DFT results

Ti4AlAsN2 (space group P-6m2) | PET-MAD-S 1.6 (machine-learned potential) | bulk elastic modulus: 160 GPa
Ru3As10P2 (space group P-1, #2) | DFT-HSE06 | cell volume per atom: 18.2 Å³ per atom
stannite Cu2HgGeS4 (space group I-42m, #121) | DFT (LDA) (remark: doubtful: the gap is so narrow that the bands may be crossed or inverted) | calculated band-gap energy: 0.07 eV; vs measured: Cu2HgGeS4 (high-temperature orthorhombic, Pmn21): band gap 1.6 eV
Sn2SiGe2 (space group R3m), at 2 GPa | DFT-HSE06 | cell volume per atom: 26.1 Å³ per atom
HfPtNiIn (space group F-43m) | PET-OMat-S (machine-learned potential) | cell volume per atom: 16.9 Å³ per atom
Ba2GaVO6 (space group Fm-3m, #225) | DFT-HSE06 (remark: doubtful) | hole effective mass (harmonic mean over directions): 1.494 m_0
NiLi7 (space group Fm-3m, #225), at the lattice parameters of NiAg7 | DFT-HSE06 | density of states N(E) averaged over approximately EF ± 0.2 eV: 0.390 states/eV per atom | spin polarization near the Fermi level: -19.75 % | maximum local spin moment: 0.939 Bohr magnetons
BaCa (space group P63/mmc, #194) | DFT-PBEsol | bulk resistivity at room temperature: 46.7 μΩ·cm
SrO4Cl2 (space group Ccce, #68) | HSE06+D3 (remark: without LO-TO splitting) | maximum zone-center phonon frequency (no LO-TO splitting): 889 cm⁻¹
LiCu2VS3Se (space group Cm) | DFT-PBEsol (remark: doubtful) | hole effective mass (harmonic mean over directions): 0.781 m_0
Hg2SiGeP4 (space group I-4, #82) | DFT-r2SCAN (remark: without LO-TO splitting) | maximum zone-center phonon frequency (no LO-TO splitting): 459 cm⁻¹
In6GaAlP8 (space group R3m, #160) | HISS+SOC | calculated direct band gap: 1.747 eV
silicon(IV) fluoride (space group I-43m, #217), at a pressure of 8 GPa | PET-OMat-S+D3(BJ) (machine-learned potential) | cell volume per atom: 11.7 Å³ per atom; vs measured: SiF4 (I-43m) at ambient pressure: volume 15.83 Å³/atom (diffraction)
ScZrCoZn (space group P4mm, #99) | DFT-PBEsol (remark: doubtful: two programs disagree under PBEsol) | maximum local spin moment: 0.612 Bohr magnetons
MgAl2Se4 (space group P-42m, #111) | rev-vdW-DF2 | single-crystal elastic constant C33: 54.54 GPa | single-crystal elastic constant C44: 24.50 GPa | Poisson's ratio from the Hill-averaged bulk and shear moduli: 0.290 | longitudinal acoustic velocity (polycrystalline average): 4.309 km/s | transverse wave speed cT in a polycrystalline solid: 2.343 km/s | ΘD (elastic): 265.5 K
InAl4P3As2 (space group I-4m2, #119) | DFT-HSE06 | cell volume per atom: 22.4 Å³ per atom